According to DFT (r2SCAN), the Sc-Ni-Sn compound ScNi2Sn (P6_3/mmc) has an average volume per atom of 15.4 Å³ per atom. As measured, ScNi2Sn (Fm-3m) has a volume of 15.10 Å³/atom (diffraction).
According to DFT (r2SCAN), YbCd3O4 (Cmmm) has an average volume per atom of 13.5 Å³ per atom.